According to DFT-PBE, BiMg2VO6 in Pnma, no. 62 has an optical dielectric constant of 3.97.

According to r2SCAN with independent particles and HSE06's gap, where absorption reaches 1 per μm, CdSiP2 chalcopyrite (using the r²SCAN-relaxed structure) has a computed optical gap E_opt of 2.69 eV. Experiment gives it a band gap of 2.2 eV (chalcopyrite, 0 K).

According to BEEF-vdW, with its ensemble's spread, rock-salt SrO has a ΔEf of -2.83 eV/atom. Experimentally, it has a formation enthalpy of -592 kJ/mol, or -3.068 eV/atom (NaCl type, 298 K).

At the DFT-PBEsol level, CaB6 in Pm-3m, no. 221 shows a C33 of 444 GPa, a C44 of 38.6 GPa and a C66 of 38.6 GPa.

According to hybrid DFT (HSE06), C15 ZrV2 has a magnetization M of 0.05 Bohr magnetons per atom.

According to revPBE+D3, hexagonal WC in P-6m2, no. 187 has an average volume per atom of 10.2 Å3/atom. As measured, it has a volume of 10.32 Å³/atom (diffraction).

At the LAK level, Gd(NO3)(OH)2 in P2_1, no. 4 shows a Gd spin magnetic moment ms of 6.94 μB.

At the vdW-DF-cx level, NaV2O4 in C2/c, no. 15 shows a computed VBM–CBM gap of 0.00 eV.

According to r2SCANh, Ba4Au3Ge20 in Pm-3n has a length of lattice vector a of 10.814 Å. When it is measured, a = 10.799 Å (diffraction).

According to revPBE+D3, CsHoZnTe3 in Cmcm, no. 63 (remark: 4f levels left out) has a computed VBM–CBM gap of 1.36 eV. Experimentally, CsHoZnTe3 (Cmcm) has a band gap of 2.12 eV (orthorhombic, approximate).

According to optB88-vdW, hashemite (BaCrO4) has a length of lattice vector a of 9.098 Å, a b of 5.545 Å and a length of lattice vector c of 7.328 Å. As measured, BaCrO4 (Pnma) has a = 9.117, b = 5.526, c = 7.335 Å (powder X-ray diffraction at ambient conditions, on the paper's own axes).

At the r2SCANh level, ferruccite (NaBF4) in Cmcm, no. 63 shows a computed VBM–CBM gap of 10.24 eV.